r2SCAN run on La3BN4 in Pnma finished: average volume per atom = 15.7 Å^3/atom
r²SCAN+U run on V2WCl7 in Cm finished: average volume per atom = 24.0 Å^3/atom
r2SCAN run on Na5Mn3P4 in P-42m finished: average volume per atom = 19.7 Å^3/atom
r²SCAN+rVV10 run on alpha-quartz GeO2 finished: average volume per atom = 13.2 Å^3/atom; vs measured: volume 13.53 Å³/atom (diffraction)